DFT results

- Ba2RuSnO6 (P4/mmm): MACE-MPA-0 (machine-learned potential) Voigt–Reuss–Hill shear modulus 70.86 GPa, Hill Young's modulus EH 181.4 GPa, elastic stiffness c11 230.0 GPa, elastic stiffness c12 82.96 GPa, elastic stiffness c13 95.11 GPa, elastic stiffness c33 229.0 GPa
- hexagonal diamond Si (P63/mmc): Tersoff (force field) Voigt–Reuss–Hill shear modulus 51.96 GPa, Hill Young's modulus EH 132.4 GPa, elastic stiffness c11 172.3 GPa, elastic stiffness c12 69.26 GPa, elastic stiffness c13 51.78 GPa, elastic stiffness c33 189.8 GPa; vs measured: Si (Fd-3m): shear modulus 65.97 GPa (298 K), Young's modulus 179 GPa
- cubic tin titanium oxide SnTiO3 (Pm-3m), fixed SnZrO3 cell: GGA-PBEsol Voigt–Reuss–Hill shear modulus 51.20 GPa, Hill Young's modulus EH 127.2 GPa, elastic stiffness c11 124.1 GPa, elastic stiffness c12 61.07 GPa, elastic stiffness c44 70.90 GPa
- monoclinic copper zinc oxide CuZn2O3 (Cm): MACE-MPA-0 (machine-learned potential) Voigt–Reuss–Hill shear modulus 28.27 GPa, Hill Young's modulus EH 78.78 GPa
- InAlS3 (P63/mmc): GGA-PBE Voigt–Reuss–Hill shear modulus 32.00 GPa, Hill Young's modulus EH 84.43 GPa, elastic stiffness c11 114.1 GPa, elastic stiffness c12 74.82 GPa, elastic stiffness c13 43.75 GPa
- orthorhombic indium aluminum arsenide InAl2As3 (C222): MACE-MPA-0+D3(BJ) (machine-learned potential) Voigt–Reuss–Hill shear modulus 28.51 GPa, Hill Young's modulus EH 76.01 GPa, ν (Hill average) 0.333, Vickers hardness HV from an empirical formula 4.304 GPa, longitudinal acoustic velocity (polycrystalline average) 5.062 km/s, S-wave velocity of the polycrystalline material 2.532 km/s
- trigonal Au2CoIn intermetallic (P3m1): SevenNet-l3i5 (machine-learned potential) Voigt–Reuss–Hill shear modulus 11.71 GPa, Hill Young's modulus EH 34.09 GPa, elastic stiffness c11 131.9 GPa, elastic stiffness c12 111.4 GPa, elastic stiffness c13 125.8 GPa, elastic stiffness c33 191.4 GPa
- hexagonal scandium nitride ScN (P6_3/mmc): MACE-MPA-0+D3(BJ) (machine-learned potential) Voigt–Reuss–Hill shear modulus 80.50 GPa, Hill Young's modulus EH 209.7 GPa, ν (Hill average) 0.303
- FeCoMnNi (Pmmm): MACE-MPA-0 (machine-learned potential) Voigt–Reuss–Hill shear modulus 85.63 GPa, Hill Young's modulus EH 215.8 GPa, ν (Hill average) 0.260, longitudinal acoustic velocity (polycrystalline average) 5.665 km/s, S-wave velocity of the polycrystalline material 3.226 km/s, Debye temperature ΘD from the average sound velocity 472.6 K; vs measured: FeCoMnNi (Fm-3m): shear modulus 77 GPa (polycrystal), Poisson's ratio 0.22 (polycrystal)
- orthorhombic manganese iron nickel phosphide MnFeNi2P2 (Pmn2_1): PET-OMat-S (machine-learned potential) Voigt–Reuss–Hill shear modulus 64.42 GPa, Hill Young's modulus EH 172.7 GPa
- Li2CdSiTe4 (I-4): GGA-PBE Voigt–Reuss–Hill shear modulus 10.92 GPa, Hill Young's modulus EH 28.64 GPa, elastic stiffness c11 35.34 GPa, elastic stiffness c12 17.78 GPa, elastic stiffness c13 21.81 GPa
- trigonal indium gallium selenide InGa3Se4 (P3m1): PET-MAD-S 1.6+D3(BJ) (machine-learned potential) Voigt–Reuss–Hill shear modulus 18.37 GPa, Hill Young's modulus EH 46.19 GPa, elastic stiffness c11 89.87 GPa, elastic stiffness c12 26.14 GPa, elastic stiffness c13 11.50 GPa, elastic stiffness c33 37.73 GPa
- cubic vanadium iron phosphide VFeP (F-43m): PET-OMat-S (machine-learned potential) Voigt–Reuss–Hill shear modulus 121.2 GPa, Hill Young's modulus EH 303.8 GPa, elastic stiffness c11 357.3 GPa, elastic stiffness c12 129.4 GPa, elastic stiffness c44 126.3 GPa, ν (Hill average) 0.253
- cubic tin sulfide SnS2 (Fd-3m): DFT-LDA Voigt–Reuss–Hill shear modulus 30.47 GPa, Hill Young's modulus EH 74.94 GPa, elastic stiffness c11 74.12 GPa, elastic stiffness c12 32.26 GPa, elastic stiffness c44 39.19 GPa
- cubic YNiBi intermetallic (F-43m), fixed YPtBi cell: PET-OMat-S (machine-learned potential) Voigt–Reuss–Hill shear modulus 34.93 GPa, Hill Young's modulus EH 82.77 GPa, elastic stiffness c11 97.69 GPa, elastic stiffness c12 16.82 GPa, elastic stiffness c44 31.67 GPa, ν (Hill average) 0.185
- orthorhombic Pt3Ni3Al2 intermetallic (Pmmm): EAM (force field) Voigt–Reuss–Hill shear modulus 49.75 GPa, Hill Young's modulus EH 136.0 GPa
- tetragonal ScAsO4 (I4_1/a): MACE-MPA-0 (machine-learned potential) Voigt–Reuss–Hill shear modulus 57.54 GPa, Hill Young's modulus EH 153.5 GPa, elastic stiffness c11 303.8 GPa, elastic stiffness c12 128.4 GPa, elastic stiffness c13 99.93 GPa, elastic stiffness c33 180.7 GPa
- orthorhombic Ge7Si (Pmn2_1): GGA-PBEsol Voigt–Reuss–Hill shear modulus 47.95 GPa, Hill Young's modulus EH 117.3 GPa, ν (Hill average) 0.223, Vickers hardness HV from an empirical formula 7.241 GPa, longitudinal acoustic velocity (polycrystalline average) 5.200 km/s, S-wave velocity of the polycrystalline material 3.104 km/s
- NbAl5 (R-3c): PET-OMat-S (machine-learned potential) Voigt–Reuss–Hill shear modulus 70.97 GPa, Hill Young's modulus EH 173.8 GPa, elastic stiffness c11 171.5 GPa, elastic stiffness c12 44.43 GPa, elastic stiffness c13 77.47 GPa, elastic stiffness c33 223.1 GPa
- hexagonal CaLi5 intermetallic (P6/mmm): SevenNet-0 (machine-learned potential) Voigt–Reuss–Hill shear modulus 9.40 GPa, Hill Young's modulus EH 24.15 GPa, elastic stiffness c11 31.95 GPa, elastic stiffness c12 12.38 GPa, elastic stiffness c13 13.61 GPa, elastic stiffness c33 26.12 GPa
- monoclinic SnSi5Ge6 (Cm): SevenNet-l3i5 (machine-learned potential) Voigt–Reuss–Hill shear modulus 33.39 GPa, Hill Young's modulus EH 86.41 GPa, ν (Hill average) 0.294, Vickers hardness HV from an empirical formula 5.042 GPa, longitudinal acoustic velocity (polycrystalline average) 5.226 km/s, S-wave velocity of the polycrystalline material 2.824 km/s
- tetragonal potassium nitride KN3 (P4/mmm): PET-OMAD-S (machine-learned potential) Voigt–Reuss–Hill shear modulus 5.71 GPa, Hill Young's modulus EH 15.80 GPa, elastic stiffness c11 36.91 GPa, elastic stiffness c12 6.73 GPa, elastic stiffness c13 11.74 GPa, elastic stiffness c33 87.15 GPa
- alpha-GeS, under an applied pressure of 2 GPa: GGA-PBEsol Voigt–Reuss–Hill shear modulus 36.76 GPa, Hill Young's modulus EH 89.48 GPa
- wurtzite GaN (P63mc): r²SCAN Voigt–Reuss–Hill shear modulus 112.6 GPa, Hill Young's modulus EH 283.6 GPa, elastic stiffness c11 354.6 GPa, elastic stiffness c12 134.1 GPa, elastic stiffness c13 94.19 GPa; vs measured: shear modulus 121 GPa (hexagonal, Voigt average of measured single-crystal stiffnesses), Young's modulus 295 GPa (nanoindentation), C11 390 GPa (single crystal, 300 K), C12 145 GPa (wurtzite, single crystal, bulk), C13 106 GPa (wurtzite)
- tetragonal barium zirconium lead oxide Ba2ZrPbO6 (P4/mmm): GGA-PBE Voigt–Reuss–Hill shear modulus 76.39 GPa, Hill Young's modulus EH 190.2 GPa, elastic stiffness c11 242.2 GPa, elastic stiffness c12 67.75 GPa, elastic stiffness c13 66.38 GPa
- hexagonal MnBC (P-6m2): MACE-MPA-0 (machine-learned potential) Voigt–Reuss–Hill shear modulus 119.8 GPa, Hill Young's modulus EH 307.2 GPa, elastic stiffness c11 547.7 GPa, elastic stiffness c12 172.6 GPa, elastic stiffness c13 73.94 GPa, elastic stiffness c33 419.1 GPa
- KYHf2O6 (Fm-3m): MACE-MPA-0 (machine-learned potential) Voigt–Reuss–Hill shear modulus 87.65 GPa, Hill Young's modulus EH 223.2 GPa, elastic stiffness c11 335.5 GPa, elastic stiffness c12 78.04 GPa, elastic stiffness c44 67.47 GPa, ν (Hill average) 0.273
- orthorhombic rhodium indium germanide Rh2InGe3 (Fmm2): PET-MAD-S 1.6 (machine-learned potential) Voigt–Reuss–Hill shear modulus 45.28 GPa, Hill Young's modulus EH 121.4 GPa
- rhombohedral Zn8Se7Te (R3m): Stillinger-Weber (force field) Voigt–Reuss–Hill shear modulus 30.33 GPa, Hill Young's modulus EH 79.71 GPa, elastic stiffness c11 129.1 GPa, elastic stiffness c12 57.55 GPa, elastic stiffness c13 43.95 GPa, elastic stiffness c33 101.5 GPa
- tetragonal tin silicide SnSi3 (P-4m2): GFN1-xTB (tight binding) Voigt–Reuss–Hill shear modulus 32.37 GPa, Hill Young's modulus EH 85.59 GPa, elastic stiffness c11 128.0 GPa, elastic stiffness c12 44.39 GPa, elastic stiffness c13 65.31 GPa, elastic stiffness c33 116.3 GPa
- rhombohedral NbGaCS (R3m): PET-OMat-S (machine-learned potential) Voigt–Reuss–Hill shear modulus 58.88 GPa, Hill Young's modulus EH 147.1 GPa, elastic stiffness c11 259.5 GPa, elastic stiffness c12 66.12 GPa, elastic stiffness c13 28.71 GPa, elastic stiffness c33 153.8 GPa
- trigonal Hg3SSeTe (P3m1): GGA-PBE (remark: doubtful) Voigt–Reuss–Hill shear modulus 11.66 GPa, Hill Young's modulus EH 31.90 GPa, elastic stiffness c11 57.98 GPa, elastic stiffness c12 32.85 GPa, elastic stiffness c13 28.11 GPa, elastic stiffness c33 69.15 GPa